Computed values

We ran DFT-r2SCAN on hcp Re (space group P63/mmc) and found that its atomic volume is 14.7 A^3/atom. Experiment gives it a volume of 14.71 Å³/atom (diffraction).

We ran DFT-PBE on Sn₃SSe₂ (space group P3̄m1, trigonal) and found that its D_calc is 5.623 g/cm3, its mean nearest-neighbor separation is 2.983 Å, its length of lattice vector a is 4.237 Å, its unit-cell parameter c is 10.37 Å and its ⟨d⟩ from the Sn site to its 6 NNs is 2.996 Å.